Simulation summary

We ran PET-OMAD-S (machine-learned potential) on Rh2Pt5 (space group #12) (+1% [100] uniaxial strain) and found that its average volume per atom is 14.6 Å³/atom.

We ran BLYP on WRu (space group #51) and found that its E_f is 0.05 eV/atom.

We ran r2SCAN on TaAg8 (space group #139) (8 GPa) and found that its lattice parameter along the a axis is 10.19 angstrom, its lattice constant c is 2.861 angstrom, its volumetric mass density is 11.68 g/cc, its average nearest-neighbour interatomic distance is 2.782 angstrom, its shortest Ag–neighbor distance in the first coordination shell is 2.763 angstrom and its longest Ag–neighbour distance in the first coordination sphere is 2.861 angstrom.

When MgV2O4 (space group #141) (10 GPa) is calculated with PBEsol, the magnetic moment per atom is 0.00 μB per atom.

When CsKMoBr6 (space group #216) (cell parameters taken from CsKUBr6) is calculated with HSE06, the calculated band gap is 0.00 eV.

We ran r2SCAN on Sr2ZrIrO6 (space group #12) (remark: doubtful: two programs disagree under PBEsol) and found that its spin polarisation in the vicinity of the Fermi level is -90.76 %.

We ran r2SCAN on Ir3RhAl4 (space group P2/m) and found that its volumetric mass density is 11.85 g/cc, its average nearest-neighbour interatomic distance is 2.569 angstrom, its lattice parameter along the a axis is 4.276 angstrom, its b-axis length is 2.915 angstrom, its lattice constant c is 9.025 angstrom and its conventional unit cell angle β is 101.2 degrees.

We ran PBEsol on LiIrNiGa (space group #216) (cell parameters taken from MgIrNiGa) and found that its magnetic moment per atom is 0.00 μB per atom.

We ran revPBE0 on HfZr2Pt4Bi4 (space group I-42m) (+3.38% shear strain between [100] and [001]) and found that its calculated minimum direct energy gap is 1.626 eV.

We ran rev-vdW-DF2 on HfTaSnTe6 (space group #156) and found that its average volume per atom is 29.7 Å³/atom.

When Fe7GaN2 (space group P4/mmm) is calculated with PET-OMat-S (machine-learned potential), the minimum optical phonon frequency ω_min at the Γ point (imaginary modes negative) is 86.22 1/cm.

When VS2 (space group #227) is calculated with PBEsol, the average volume per atom is 16.0 Å³/atom.

When AuAgC4P4 (space group #13) is calculated with HSE06, the calculated band gap is 1.89 eV.

When LiBGeS4 (space group #82) (78% unlike-species pairs, I-4 ordering) is calculated with r2SCANh, the calculated band gap is 2.51 eV.

When Ti5Ru3 (space group #123) ((100)-plane biaxial strain: +2.4%) is calculated with HSE06, the calculated band gap is 0.00 eV.

We ran PET-OMAD-S (machine-learned potential) on ordered Cd0.5Hg0.5S0.5Se0.5 (space group #46) and found that its average volume per atom is 26.7 Å³/atom.

Experiment gives unstrained ZnTa2O6 (Pbcn) a volume of 11.32 Å³/atom (diffraction). We ran r2SCAN on ZnTa2O6 (space group #136) ((100)-plane biaxial strain: +1%) and found that its average volume per atom is 11.6 Å³/atom.

We ran r2SCAN on HfCr4Al3 (space group P4/mmm) and found that its minimum optical phonon frequency ω_min at the Γ point (imaginary modes negative) is 101.0 1/cm.

We ran CHGNet 0.3.0 (machine-learned potential) on PuTl3 (space group #221) ((111)-plane biaxial strain: +1.5%) and found that its average volume per atom is 29.2 Å³/atom.

We ran PET-OMat-S (machine-learned potential) on SnGe5SeTe5 (space group #8) (+1.5% [001] uniaxial strain) and found that its average volume per atom is 28.7 Å³/atom.

We ran BLYP on BaCa2CuSi2O8 (space group #164) (remark: doubtful: it includes the strain energy of another functional's geometry) and found that its E_f is -2.73 eV/atom.

When PtCo4Pd (space group #156) (cell parameters taken from FeCo4Pd) is calculated with r2SCAN, the density of states N(E) averaged over approximately EF ± 0.2 eV is 0.645 states/eV per atom, the spin polarisation in the vicinity of the Fermi level is -55.54 % and the highest spin magnetic moment among all atomic sites is 1.965 μ_B.

When Cd2LaPt (space group #63) is calculated with HSE06, the minimum optical phonon frequency ω_min at the Γ point (imaginary modes negative) is 61.13 1/cm.

We ran HISS on V3C (space group #62) and found that its density of states N(E) averaged over approximately EF ± 0.4 eV is 0.458 states/eV per atom.